Q: What does DFT-PBEsol give for Al₅C₃N (space group P6₃mc)?
A: The volume is 11.3 Å3/atom.
As measured, Al5C3N (P63mc) has a volume of 11.22 Å³/atom (diffraction).

Task: estimate the DFT-PBEsol result for fluorite-type PtAl₂ (space group Fm-3m) (biaxial ε_∥ = +2%, (001) plane).
Answer: volume 17.4 Å3/atom
In experiments on unstrained PtAl2 (Fm-3m), the volume is 17.20 Å³/atom (diffraction).